First-principles data

With GGA-PBEsol, we obtain for CaC2-I (I4/mmm) a volume of 15.4 Å^3/atom. In experiments on CaC2 (P-1), the volume is 16.32 Å³/atom (diffraction).

Calculations on TaInS2 (P-6m2) with r2SCAN+SOC yield a formation energy per atom of -1.02 eV atom⁻¹.

Calculations on ordered Hf$_{0.25}$Zr$_{0.75}$N (Pm$\bar{3}$m) with GGA-PBEsol yield a D(E) averaged from about 0.4 eV below to about 0.4 eV above E$_F$ of 0.317 states/eV per atom, an arithmetic mean of the Voigt and Reuss shear moduli of 165.0 GPa, an E$_{VRH}$ of 412.7 GPa, a maximum zone-centre phonon frequency ω$_{max}$ of the modelled cell of 512.8 cm⁻¹, an energy relative to the composition-weighted average of ZrN and HfN in their Fm$\bar{3}$m forms of 2.157 meV atom⁻¹ and a VRH Poisson's ratio of 0.251.

With LDA+SOC, we obtain for CuAl6 (R-3) (on the lattice of AgAl6) a D(E) averaged from about 0.2 eV below to about 0.2 eV above E$_F$ of 0.382 states/eV per atom.